Calculated properties

Ta6BSi2 [P-62m] / LDA (remark: doubtful: it includes the strain energy of another functional's geometry) / formation energy per atom -0.4 eV/atom
lead chloride, 2D form, two stacked monolayers, same orientation, chlorine above deeper-lying chlorine / PBEsol / computed bandgap energy 2.8 eV
Mg3Sb2P4 [P-43m] / PBEsol / density of electronic states g(E) within roughly 0.4 eV on either side of the Fermi level 0.251 states/eV per atom
GeBiSbS4, sheet / PET-OMAD-S (machine-learned potential) (remark: doubtful: it includes the strain energy of another functional's geometry) / formation energy per atom -0.3 eV/atom
molybdenum disulfide, 2D form, 180°-twisted bilayer with S in the hollow position / rSCAN / computed Eg (direct) 1.863 eV
CoNiCu [P3m1] / PBEsol / length of lattice vector a 2.462 Å / length of lattice vector c 6.103 Å / theoretical density 9.389 g/cm3 / mean nearest-neighbor separation 2.434 Å / average distance d_avg from Co to the 12 nearest atoms 2.465 Å
Mg4SSeTe2 [P4mm] / LDA (remark: doubtful: it includes the strain energy of another functional's geometry) / formation energy per atom -1.1 eV/atom
Mn2S2TeSe [P2/m], 2 + 2 superlattice / LDA / magnetic moment per atom 0.9 μ_B/atom
BiSbSTe2, 2D form, bilayer, parallel stacking, Te over S / HSE06 / computed bandgap energy 0.7 eV
CoNiSSe [P-6m2], m/n superlattice, m = 4, n = 4 / PBE / V/N 14 Å^3/atom
AlGaN2 [P3m1], m/n superlattice, m = 1, n = 1 / PBE / hole effective mass mh* harmonically averaged over directions 0.652 m_e
NiAuMgZn [P4/mmm], m/n superlattice, m = 1, n = 1 / PBEsol (remark: doubtful: it includes the strain energy of another functional's geometry) / formation energy per atom -0.3 eV/atom
HfZrCN [P3m1], 1 + 1 superlattice / LDA / density of electronic states g(E) within roughly 0.4 eV on either side of the Fermi level 0.317 states/eV per atom
AgCu3Ni2Al2 [Pmm2] / r2SCAN+rVV10 (remark: doubtful: it includes the strain energy of another functional's geometry) / formation energy per atom -0.2 eV/atom
WSTe, 2D form, double layer, interlayer rotation 180°, S at the W top site / HSE06@PBE (remark: doubtful: the smearing may have much effect on the result) / computed Eg (direct) 1.183 eV
ZrCl, sheet / r2SCAN+rVV10 / vacuum work function 3.8 eV
NbMoSe2S2 [P-6m2], 2 + 2 superlattice / GFN1-xTB (tight binding) / computed bandgap energy 0.0 eV
Ta6SnSb [F4132], m/n superlattice, m = 2, n = 2 / PET-OMAD-S (machine-learned potential) / V/N 18 Å^3/atom
SnSiC2 [P63mc] / PET-OMat-S (machine-learned potential) / V/N 13 Å^3/atom
Hf2AlAsTe2 [P-4m2] / PBE / theoretical density 8.460 g/cm3 / mean nearest-neighbor separation 2.821 Å / length of lattice vector a 3.740 Å / length of lattice vector c 10.02 Å / average distance d_avg from Hf to the 8 nearest atoms 2.909 Å
CdBr2, sheet / rev-vdW-DF2 / formation energy per atom -1.0 eV/atom
Au2CuIn [Pmmm] / r2SCAN / computed bandgap energy 0.0 eV
Ag2InGaSe4 [I-4], 3 + 3 superlattice / SevenNet-0 (machine-learned potential) / formation energy per atom -0.4 eV/atom
Ta2AsP [Imm2] / MACE-MPA-0 (machine-learned potential) / compression modulus 202 GPa
Re3Ir [I4/mmm] / SCAN / density of electronic states g(E) within roughly 0.4 eV on either side of the Fermi level 0.704 states/eV per atom
ScInAlN3 [Cm] / PET-OMat-S (machine-learned potential) / formation energy per atom -1.0 eV/atom
Na4SiGeO6 [Cm], 1 + 1 superlattice / MACE-MPA-0 (machine-learned potential) / compression modulus 58 GPa
La2SbO2 [I4/mmm] / r2SCAN / computed bandgap energy 0.0 eV; vs experiment: La2SbO2 (anti-ThCr2Si2 type tetragonal, I4/mmm): band gap 0.17 eV (film, optical absorption)
PtAg2Au2 [P2/m], 1 + 1 superlattice / EAM (force field) / V/N 16 Å^3/atom
CeCu2SiGe [I4mm] / PBEsol / magnetic moment per atom 0.1 μ_B/atom
In2Al2PNSb2 [P3m1], m/n superlattice, m = 2, n = 2 / r2SCAN / density of electronic states g(E) within roughly 0.4 eV on either side of the Fermi level 0.113 states/eV per atom
KGeSb [P63mc] / TPSS / formation energy per atom -0.3 eV/atom